Simulation summary

r2SCAN gives S at an interstitial site (S_i) in SrHgCd2 [Cmcm] a binding energy of one added S atom of 1.76 eV, a volume that one added S atom takes up of 29.8 Å³ and a change of the cell's net moment with one S atom added of 0.00 μB. PBEsol gives the (331) surface of Ni2VAl [Fm-3m] (no spin) a surface energy of 2.31 J/m2. r²SCAN+rVV10 predicts that the (102) surface of CuZn2AlSe4 [I-42m] has a surface energy of 0.62 J/m2. r2SCAN gives Cu3GeO4 [Pmn21] a density of 5.90 g/cm³, an energy above competing phases of 117 meV/atom, a cohesive energy of 4.32 eV/atom and a states at Fermi level of 0.44 per eV per atom. r2SCAN gives the (0001) surface of La4N3F [R-3m] (remark: on the La side of (0001), nearest to La) a barrier to splitting gaseous H2 in r2SCAN of 0.117 eV and a transition-state energy for splitting H2 in r2SCAN of 0.12 eV. r2SCAN gives LaCd3As3 [P63/mmc] (non-spin-polarized) an energy of formation of -0.69 eV/atom. r2SCAN predicts that the (101) surface of Zr2O [Pbcn] has a work function of 3.11 eV. LDA gives CuAgAu2 [P4/mmm] a shear modulus of 38 GPa and a Young's modulus of 106 GPa. a fit to the RPA's screening (on r²SCAN's bands) gives LuInO3 [Ibca] an inverse range of the screening of 1.40 Å⁻¹. r²SCAN+rVV10 gives the (010) surface of ordered Sn0.5Ge0.5Te [Pm] a surface energy of 0.39 J/m2. r2SCAN gives ScRhGe [P-62m] a volume of 16.4 Å³/atom. r²SCAN+rVV10 gives ZnAl2S4 [Fd-3m] an energy of formation of -1.23 eV/atom. r²SCAN+rVV10 predicts that CsYS4 [P4/nbm] has a calculated least direct gap of 1.60 eV. r2SCAN predicts that ErIrSn [P-62m] has a density of 12.85 g/cm³, an energy above competing phases of -91 meV/atom and a states at Fermi level of 0.60 per eV per atom. r2SCAN gives Fe3Al8 [C2/c] a largest atomic moment of 1.17 μB, a magnetisation of 0.00 T, a size of the spin polarisation at Fermi level of 0.00 % and a lead of parallel spins over the best other order of -54 meV per magnetic atom. DD-r²SCANH with spin-orbit coupling predicts that Cu2CdSiSe4 [Pmn21] has a calculated band gap of 1.57 eV. r2SCAN gives Hf2Al3C4 [P63/mmc] a volume of 11.7 Å³/atom. r2SCAN gives a neutral O vacancy in CaSiTeO6 [P312] (O-rich) a defect formation energy of 3.18 eV. r²SCAN+rVV10 gives the (111) surface of Pt2CdSb [Fm-3m] a work function of 4.81 eV. r²SCAN, against HSE06's band edges gives Zn at an interstitial site (Zn_i) in Ca6Sn2O [Fm-3m] a defect's donor level, below the conduction-band bottom of 0.06 eV and a defect's deepest level, from the nearer band edge of 0.22 eV. r2SCAN predicts that TmCoSi [Pnma] (remark: 4f moments left out) has a largest atomic moment of 0.91 μB, a magnetisation of 0.00 T, a size of the spin polarisation at Fermi level of 0.00 % and a lead of parallel spins over the best other order of -23 meV per magnetic atom. r²SCAN+rVV10 predicts that Na2ZnGeO4 [Pc] has a volume of 13.1 Å³/atom. Measurements on it find a volume of 13.26 Å³/atom (diffraction). r2SCAN predicts that the (31-1) surface of Ni3In2O8 [C2/m] has an ionization energy of 6.06 eV. PBEsol predicts that La2Zn5In [Amm2] has an energy of formation of -0.37 eV/atom.